DFT results

At the DFT (r2SCAN) level, ZrSnSi2O8 [P2/c, #13] (2/2 SL) shows an average volume per atom of 9.8 Å^3/atom.

According to MACE-MPA-0 (machine-learned potential), V2B3 [Cmcm, #63] has an average volume per atom of 8.4 Å^3/atom. Experimentally, V2B3 (Cmcm) has a volume of 8.41 Å³/atom (diffraction).

According to WC, RbCsKCu3P2 [R3m, #160] (1/1 SL) (remark: doubtful: it includes the strain energy of another functional's geometry) has a heat of formation of -0.28 eV atom⁻¹.

According to SevenNet-l3i5 (machine-learned potential), Sr4AgAuO4F2 [C2/m, #12] has a Debye temperature from elastic constants of 212.5 K.